First-principles data

Within PBEsol, Ni4SiGe3 in Pm is found to have an electronic DOS in a window of about ±0.2 eV centered on the Fermi energy of 0.269 states/eV per atom.

orthorhombic ScAgAlSn in Pmmm was studied in PBEsol, where its electronic DOS in a window of about ±0.2 eV centered on the Fermi energy equals 0.332 states/eV per atom, its Fermi velocity averaged over the Fermi surface equals 7.315 10⁵ m/s, its G_VRH equals 46.27 GPa, its Hill Young's modulus EH equals 118.3 GPa, its Voigt-Reuss-Hill Poisson ratio ν_VRH equals 0.278 and its longitudinal sound speed in the polycrystalline material equals 4.795 km s⁻¹.

tetragonal Pt₄Ag₃Sn in I4/mmm was studied in r2SCAN+rVV10 (remark: doubtful: the k-mesh, or the interpolation on it, may be too coarse), where its electronic DOS in a window of about ±0.2 eV centered on the Fermi energy equals 0.325 states/eV per atom.

Pd5Cu in Cmmm was studied in PBEsol, where its electronic DOS in a window of about ±0.2 eV centered on the Fermi energy equals 1.366 states/eV per atom.

Within HSE12s, rhombohedral Ni in R3̄m is found to have an electronic DOS in a window of about ±0.2 eV centered on the Fermi energy of 0.251 states/eV per atom, a spin polarization ratio near the Fermi energy of -7.04 % and a largest single-site spin moment (m_max) of 1.238 Bohr magnetons. Measurements on Ni (fcc, Fm-3m) find an ordered moment of 0.6 μB (for Ni, 0 K, neutron diffraction).

cubic Fe₃Ge in Pm3̄n was studied in mBEEF, where its electronic DOS in a window of about ±0.2 eV centered on the Fermi energy equals 0.401 states/eV per atom, its spin polarization ratio near the Fermi energy equals -27.17 % and its largest single-site spin moment (m_max) equals 2.695 Bohr magnetons. In experiments on Fe3Ge (Pm-3m), the ordered moment is 2.2 μB (for Fe, by magnetisation measurements).

hexagonal Ni₂Ge in P6₃/mmc (+0.8% [112̄0] uniaxial strain) was studied in r²SCAN, where its electronic DOS in a window of about ±0.2 eV centered on the Fermi energy equals 0.584 states/eV per atom, its strain energy equals 0.328 meV atom⁻¹ and its uniaxial stress (+ tensile, − compressive) equals 1.206 GPa.

Within HSE06, CoCuAs in F-43m (remark: doubtful: a missing or small moment may come from starting with too little spin, or none) is found to have an electronic DOS in a window of about ±0.2 eV centered on the Fermi energy of 0.589 states/eV per atom and a Fermi velocity averaged over the Fermi surface of 6.848 10⁵ m/s.

FeHf2Si2 in Immm was studied in PBEsol, where its electronic DOS in a window of about ±0.2 eV centered on the Fermi energy equals 0.604 states/eV per atom, its G_VRH equals 116.8 GPa, its Hill Young's modulus EH equals 289.3 GPa, its Voigt-Reuss-Hill Poisson ratio ν_VRH equals 0.238, its longitudinal sound speed in the polycrystalline material equals 5.747 km s⁻¹ and its aggregate shear-wave velocity VS equals 3.370 km s⁻¹.

Within LDA, orthorhombic TiWMoCo in Imm2 is found to have an electronic DOS in a window of about ±0.2 eV centered on the Fermi energy of 1.234 states/eV per atom, a Fermi velocity averaged over the Fermi surface of 2.684 10⁵ m/s, a spin polarization ratio near the Fermi energy of 2.29 % and a largest single-site spin moment (m_max) of 0.590 Bohr magnetons.

La4IrSeS2 in P2/m was studied in mTASK, where its electronic DOS in a window of about ±0.2 eV centered on the Fermi energy equals 0.560 states/eV per atom.

Within PBEsol, tetragonal CaNi₂Sb₂ in P4/nmm is found to have an electronic DOS in a window of about ±0.2 eV centered on the Fermi energy of 0.540 states/eV per atom and a ΔE relative to I4/mmm of -34.07 meV atom⁻¹.

Within PBEsol+D3, Cu5Ge in R32 (+1.5% uniaxial strain along [11-20]) is found to have an electronic DOS in a window of about ±0.2 eV centered on the Fermi energy of 0.283 states/eV per atom.

monoclinic Cr₃W₂ in C2/m was studied in HSE06, where its electronic DOS in a window of about ±0.2 eV centered on the Fermi energy equals 0.409 states/eV per atom.

Within r²SCAN, Ca2RuPdZn in Imm2 is found to have an electronic DOS in a window of about ±0.2 eV centered on the Fermi energy of 0.532 states/eV per atom.

VRh in P4/mmm (-1% uniaxial strain along [100]) was studied in LDA, where its electronic DOS in a window of about ±0.2 eV centered on the Fermi energy equals 1.057 states/eV per atom, its Fermi velocity averaged over the Fermi surface equals 4.612 10⁵ m/s, its strain energy equals 1.473 meV atom⁻¹ and its uniaxial stress (+ tensile, − compressive) equals -3.927 GPa.